Simulation summary

yuanjiangite (SnAu) was studied in WC, where its volume equals 23.0 Å³ per atom. In the lab, it shows a volume of 22.35 Å³/atom (diffraction).

Within LDA, ZnNi2Fe2Ta in Imm2, #44 (m/n superlattice, m = 1, n = 1) (remark: doubtful) is found to have a volume of 11.5 Å³ per atom.

Within PBEsol, CoFeC in P2/m, #10 (m/n superlattice, m = 1, n = 1) is found to have a volume of 8.9 Å³ per atom.

CoRuIrMgC in Pmmm, #47 (m/n superlattice, m = 1, n = 1) was studied in BLYP, where its volume equals 13.1 Å³ per atom.

Within EAM (force field), Zr2Ti2Ag in Cmmm (1 + 1 superlattice) is found to have a volume of 19.8 Å³ per atom.

wolframite-type manganese(II) molybdate was studied in PBEsol (remark: not the ground state), where its volume equals 10.9 Å³ per atom. As measured, MnMoO4 (C2/m) has a volume of 14.23 Å³/atom (diffraction).

YNi2B2C in I4/mmm was studied in PBEsol, where its volume equals 10.6 Å³ per atom.

Within r2SCAN+rVV10, PbTi3 in Pm-3n, #223 (remark: doubtful: the cells may be in different spin or electronic states, so their differences needn't come from the stated change) is found to have a volume of 18.6 Å³ per atom.

Within PET-MAD-S 1.6 (machine-learned potential), PdPtAuZn in P4/mmm (2 + 2 superlattice) is found to have a volume of 15.3 Å³ per atom.

Ni5Fe in Cmmm, #65 was studied in PBEsol, where its volume equals 10.5 Å³ per atom.

Within PET-OMAD-S+D3(BJ) (machine-learned potential), AlSbGa2Se4Te2 in R3m, #160 (m/n superlattice, m = 1, n = 1) is found to have a volume of 24.8 Å³ per atom.

Within SevenNet-l3i5 (machine-learned potential), 2H-elemental silver is found to have a volume of 18.1 Å³ per atom. When it is measured, the volume is 17.81 Å³/atom (diffraction).

Within PBEsol, Nb3S in Pm-3n, #223 is found to have a volume of 15.7 Å³ per atom.

scandium monoantimonide in P6_3/mmc, #194 was studied in MACE-MPA-0 (machine-learned potential), where its volume equals 25.8 Å³ per atom. Experimentally, ScSb (Fm-3m) has a volume of 24.87 Å³/atom (diffraction).

Cu2HgSbS4 in I-42m, #121 was studied in WC, where its volume equals 21.6 Å³ per atom.

Cu2LaMg in P6_3/mmc, #194 was studied in SevenNet-0 (machine-learned potential), where its volume equals 20.7 Å³ per atom.